[BEEF-vdW] B2H9Nd (Cm), compare: mixture: DFT formation energy E_form (BEEF-vdW) = -0.250 eV per atom, Bayesian error estimate for the energy of formation (BEEF-vdW) = 0.104 eV per atom, spread in the energy relative to the mixture of competing phases = 8 meV per atom, ensemble fraction with E < E(competing-phase mixture) = 0.0 %
[BEEF-vdW] C3N2Ta3Ti2 (I4/mmm), compare: mixture: DFT formation energy E_form (BEEF-vdW) = -0.967 eV per atom, Bayesian error estimate for the energy of formation (BEEF-vdW) = 0.179 eV per atom, spread in the energy relative to the mixture of competing phases = 8 meV per atom, ensemble fraction with E < E(competing-phase mixture) = 0.0 %
[BEEF-vdW] Au4La3Si4 (Immm), compare: elements: DFT formation energy E_form (BEEF-vdW) = -0.711 eV per atom, Bayesian error estimate for the energy of formation (BEEF-vdW) = 0.137 eV per atom
[BEEF-vdW] H6Mg2Rh (Fm-3m), compare: mixture: DFT formation energy E_form (BEEF-vdW) = -0.107 eV per atom, Bayesian error estimate for the energy of formation (BEEF-vdW) = 0.085 eV per atom, spread in the energy relative to the mixture of competing phases = 10 meV per atom, ensemble fraction with E < E(competing-phase mixture) = 0.0 %
[BEEF-vdW] CaF6Hf (Fm-3m), compare: mixture: DFT formation energy E_form (BEEF-vdW) = -4.015 eV per atom, Bayesian error estimate for the energy of formation (BEEF-vdW) = 0.244 eV per atom, spread in the energy relative to the mixture of competing phases = 69 meV per atom, ensemble fraction with E < E(competing-phase mixture) = 82 %
[BEEF-vdW] Ca2Si (Fm-3m), compare: elements: DFT formation energy E_form (BEEF-vdW) = -0.443 eV per atom, Bayesian error estimate for the energy of formation (BEEF-vdW) = 0.134 eV per atom; vs experiment: Ca2Si (Pnma): formation enthalpy -168 kJ/mol (powder, 298 K, Knudsen effusion mass spectrometry and microbalance)
[BEEF-vdW] Al2IrRh (Fm-3m), compare: elements: DFT formation energy E_form (BEEF-vdW) = -1.020 eV per atom, Bayesian error estimate for the energy of formation (BEEF-vdW) = 0.077 eV per atom
[BEEF-vdW] rock-salt SZr, compare: structure: DFT formation energy E_form (BEEF-vdW) = -1.337 eV per atom, Bayesian error estimate for the energy of formation (BEEF-vdW) = 0.184 eV per atom, σ(ΔE) relative to the lower-energy polymorph reported in its trial = 32 meV per atom, ensemble probability of being more stable than the lower-energy structure reported in its trial = 0.0 %
[BEEF-vdW] RhTeY (F-43m), compare: unasked: DFT formation energy E_form (BEEF-vdW) = -1.082 eV per atom, Bayesian error estimate for the energy of formation (BEEF-vdW) = 0.164 eV per atom
[BEEF-vdW] ClZr (R-3m), compare: elements: DFT formation energy E_form (BEEF-vdW) = -1.369 eV per atom, Bayesian error estimate for the energy of formation (BEEF-vdW) = 0.127 eV per atom; vs experiment: formation enthalpy -63 kcal/mol, or -1.37 eV/atom (single crystal, 298.15 K)
[BEEF-vdW] BiCaCu (P63/mmc), compare: mixture: DFT formation energy E_form (BEEF-vdW) = -0.470 eV per atom, Bayesian error estimate for the energy of formation (BEEF-vdW) = 0.145 eV per atom, formation energy from competing phases (BEEF-vdW) = 30 meV per atom, spread in the energy relative to the mixture of competing phases = 54 meV per atom, ensemble fraction with E < E(competing-phase mixture) = 28 %
[BEEF-vdW] Mo2CH (R-3m), compare: mixture: DFT formation energy E_form (BEEF-vdW) = -0.054 eV per atom, Bayesian error estimate for the energy of formation (BEEF-vdW) = 0.108 eV per atom, spread in the energy relative to the mixture of competing phases = 46 meV per atom, ensemble fraction with E < E(competing-phase mixture) = 4 %
[BEEF-vdW] CsP2Rh4Zn2 (P4/mmm), compare: mixture: DFT formation energy E_form (BEEF-vdW) = -0.558 eV per atom, Bayesian error estimate for the energy of formation (BEEF-vdW) = 0.055 eV per atom, spread in the energy relative to the mixture of competing phases = 16 meV per atom, ensemble fraction with E < E(competing-phase mixture) = 3 %
[BEEF-vdW] In3Pt2 (P-3m1), compare: mixture: DFT formation energy E_form (BEEF-vdW) = -0.436 eV per atom, Bayesian error estimate for the energy of formation (BEEF-vdW) = 0.076 eV per atom, spread in the energy relative to the mixture of competing phases = 60 meV per atom, ensemble fraction with E < E(competing-phase mixture) = 40 %
[BEEF-vdW] B4Hf2NNb (P63/mmc), compare: mixture: DFT formation energy E_form (BEEF-vdW) = -1.063 eV per atom, Bayesian error estimate for the energy of formation (BEEF-vdW) = 0.084 eV per atom, spread in the energy relative to the mixture of competing phases = 8 meV per atom, ensemble fraction with E < E(competing-phase mixture) = 1 %
[BEEF-vdW] MoSbTe2 (P-3m1), compare: mixture: DFT formation energy E_form (BEEF-vdW) = -0.087 eV per atom, Bayesian error estimate for the energy of formation (BEEF-vdW) = 0.107 eV per atom, spread in the energy relative to the mixture of competing phases = 15 meV per atom, ensemble fraction with E < E(competing-phase mixture) = 0.0 %